Q: What does PBE+U give for Al$_{2}$Co$_{2}$Fe$_{2}$O$_{9}$ (space group No. 55)?
A: The cell volume per atom is 11.9 Å³ per atom.

Q: What does rSCAN give for Co7NiSi8 (space group R3) (+1.5% biaxial strain in the (0001) plane)?
A: The cell volume per atom is 10.8 Å³ per atom.

Q: What does PBEsol give for NaThCuS3 (space group Cmcm)?
A: The cell volume per atom is 21.9 Å³ per atom.

Q: What does RPBE give for infinite-layer CuCaO$_{2}$?
A: The cell volume per atom is 12.5 Å³ per atom.

Q: What does PBEsol give for Ti$_{2}$SiGeN$_{4}$O$_{2}$ (space group No. 1) (under biaxial strain of -1% in the (001) plane)?
A: The cell volume per atom is 14.6 Å³ per atom.

Task: estimate the PBE result for GeInSbS$_{4}$ (space group No. 119).
Answer: cell volume per atom 22.8 Å³ per atom

Task: estimate the PBEsol result for Zn$_{3}$AgSbO$_{6}$ (space group No. 167).
Answer: cell volume per atom 12.4 Å³ per atom

Task: estimate the PBE result for Al$_{3}$Cu$_{4}$PtRu$_{4}$ (space group No. 8).
Answer: cell volume per atom 13.5 Å³ per atom

Task: estimate the MACE-MPA-0 (machine-learned potential) result for Li2TaSbO6 (space group P4/m).
Answer: cell volume per atom 11.6 Å³ per atom

Q: What does GFN1-xTB (tight binding) give for SnGeSi$_{6}$ (space group No. 8) (ordered Cm structure with 67% unlike-atom pairs)?
A: The cell volume per atom is 23.3 Å³ per atom.

Task: estimate the r2SCAN result for ZrTaSi$_{2}$ (space group No. 166) (under biaxial strain of +1% in the (0001) plane).
Answer: cell volume per atom 18.3 Å³ per atom

Task: estimate the PBE result for Ge$_{5}$SiC$_{2}$ (space group No. 160) (under biaxial strain of -2% in the (0001) plane).
Answer: cell volume per atom 17.0 Å³ per atom

Task: estimate the PET-OMAD-S (machine-learned potential) result for Zn$_{17}$Lu$_{2}$ (space group No. 166) (under biaxial strain of +1.6% in the (0001) plane).
Answer: cell volume per atom 15.3 Å³ per atom
In experiments on unstrained Zn17Lu2 (R-3m), the volume is 15.85 Å³/atom (diffraction).

Q: What does PBEsol give for TaTiGe$_{2}$ (space group No. 166)?
A: The cell volume per atom is 17.2 Å³ per atom.

Task: estimate the PBE result for GeSb$_{2}$Te$_{4}$ (space group No. 119).
Answer: cell volume per atom 32.2 Å³ per atom

Q: What does r2SCAN+D3(BJ) give for B2 AuMg (external pressure of 10 GPa)?
A: The cell volume per atom is 15.8 Å³ per atom.
Experimentally, AuMg (Pm-3m) at ambient pressure has a volume of 17.48 Å³/atom (diffraction).

Task: estimate the PBEsol result for WHfN$_{2}$ (space group No. 187).
Answer: cell volume per atom 10.8 Å³ per atom

Q: What does LAK give for B2 CuTi?
A: The cell volume per atom is 14.9 Å³ per atom.
Experiment gives CuTi (P4/mmm) a volume of 14.08 Å³/atom (diffraction).

Task: estimate the r2SCAN result for AgLi$_{2}$ (space group No. 191).
Answer: cell volume per atom 16.3 Å³ per atom

Q: What does MS2 give for cubic TiCaO$_{3}$ (space group No. 221)?
A: The cell volume per atom is 11.5 Å³ per atom.
In experiments on TiCaO3 (Pnma), the volume is 11.18 Å³/atom (298 K, diffraction).

Q: What does r2SCAN+SOC give for CuAu-ordered Ga$_{2}$SbAs (space group No. 115) (under biaxial strain of +0.5% in the (001) plane)?
A: The cell volume per atom is 25.9 Å³ per atom.

Task: estimate the PBEsol result for Mo$_{5}$Nb$_{2}$ (space group No. 69) (under uniaxial strain of -2% in the [100] direction).
Answer: cell volume per atom 15.7 Å³ per atom

Task: estimate the PET-OMat-S (machine-learned potential) result for GeSiN$_{2}$O (space group No. 8) (under biaxial strain of -1.5% in the (001) plane).
Answer: cell volume per atom 12.7 Å³ per atom

Task: estimate the MACE-MPA-0 (machine-learned potential) result for Fe3CoNi (space group R3m) (at 1.5 GPa).
Answer: cell volume per atom 11.6 Å³ per atom